Calculated properties

Mn2CoGe (Imm2) | r²SCAN+DMFT at 600 K with a fixed double counting, paramagnetic | DMFT gap in the paramagnetic phase 0.0 eV | highest DMFT-calculated instantaneous local moment along the quantization axis 3.21 μ_B | DMFT local moment m$_{loc}$ on long timescales 2.87 μ_B
SrNi4O8 (R-3m) | HSE06 | theoretical band gap 1.7 eV
BiLa$_3$O$_6$ (P2$_1$/m) | r²SCAN | average volume per atom 16 Å3/atom
Rb2CrF5 (Pnma) | r²SCAN+rVV10 | average volume per atom 16 Å3/atom; vs measured: volume = 16.11 Å³/atom (diffraction)
ZnBaPF(1 0 2) slab (P4/nmm) | r²SCAN | E$_{vac}$ − E$_{VBM}$ 3.4 eV
FeN (F$\bar{4}$3m), double counting: fixed, bands: pbesol, kelvin: 600 | PBEsol+DMFT at 600 K with a fixed double counting | magnetic-ion character at the poorer band edge in DMFT, set to 0 if gapless or if a wide band determines the gap 0.00 %
CdS$_2$O$_3$·2H$_2$O(1 0 1) slab (P2$_1$/c) | r²SCAN+rVV10 | γ$_{surf}$ 0.3 J m⁻²
Ir$_4$EuSm (F$\bar{4}$3m) | r²SCAN (remark: 4f moments left out) | maximum on-site magnetic moment 6.65 μ_B | μ$_{0M}$ 0.67 T | abs(P(E$_F$)) 64 % | energy change from FM to the most stable non-FM ordering 20 meV per magnetic atom
Sn$_2$GaNaN$_4$ (I$\bar{4}$2m) | r²SCAN | magnetic moment 0.0 μB/atom
bavsiite (VBaSi$_2$O$_7$) | r²SCAN+U | average volume per atom 13 Å3/atom
Th$_4$Ge$_3$Se (I4/mmm) | r²SCAN | crystal density 9.12 g/cm³ | formation energy with respect to competing phases -1 meV/atom | cohesion energy 5.93 eV per atom | density of states at the Fermi energy 0.41 per eV per atom
Cu$_2$YGe$_2$ (I4/mmm) | r²SCAN | shear modulus of elasticity 62 GPa | Young's modulus of elasticity 156 GPa
ThFe4Al8 (I4/mmm) | r²SCAN | maximum on-site magnetic moment 2.12 μ_B | μ$_{0M}$ 0.00 T | abs(P(E$_F$)) 0.00 % | energy change from FM to the most stable non-FM ordering -19 meV per magnetic atom; vs measured: ordered moment = 1 μB (powder, for Fe, 1.5 K, neutron diffraction)
TaCrO$_4$ (I4$_1$md) | HSE06 | theoretical band gap 4.0 eV; vs measured: TaCrO4 (alloy, P42/mnm): band gap = 2.82 eV (UV-vis diffuse reflectance)
Sc$_4$C$_3$ (I$\bar{4}$3d) | AFQMC on cohesion (with the RPA's size correction) | AFQMC cohesive energy 6.06 eV per atom | ratio of the correlation contribution to the total cohesive energy 40 %
TlOH·H$_2$O (Cmc2$_1$) | rev-vdW-DF2 | magnetic moment 0.0 μB/atom